Simulation summary

formula	symmetry	system	functional	result	experimental value
IrAl5	Pmmm	-	PBEsol	volume per atom 14.9 Å^3/atom	-
Cu2MnSiSe4	I-42m	-0.8% biaxial strain in the (001) plane	r2SCAN+rVV10	volume per atom 21.2 Å^3/atom	-
Ru3Ga	Fm-3m	-	LDA	bulk elastic modulus 280 GPa	-
Ti5CN4	P-6m2	-	r2SCAN	calculated density 5.124 g cm⁻³; average nearest-neighbor distance ⟨d<sub>NN</sub>⟩ 2.147 Å; length of lattice vector a 2.915 Å; c-axis length 13.54 Å; ⟨d⟩ from the Ti site to its 6 NNs 2.160 Å	-
B11 TiAg	P4/nmm	-	r2SCAN	ab-plane electron-phonon resistivity at 300 K 9.490 micro-ohm cm; c-axis electron-phonon resistivity at 300 K 15.70 micro-ohm cm; electron-phonon coupling constant λ 0.181; electronic mean free path at T = 300 K 17.70 nm	-
GeSiC<sub>2</sub>	P-4m2	(001) biaxial strain, ε = +1%	mBEEF	strain energy per atom 2.909 meV per atom; ⟨σ<sub>∥</sub>⟩ (tension positive) 4.424 GPa	-
GaInPSb	Pmm2	+3% axial strain along [100] at fixed cross-section	SCAN0	calculated band gap 1.32 eV	-
3C-AlN	-	[111] axis strained uniaxially by -1%	HSE06	calculated minimum direct band gap 5.569 eV	AlN (F-43m): smallest direct gap = 5.93 eV (film, spectroscopic ellipsometry)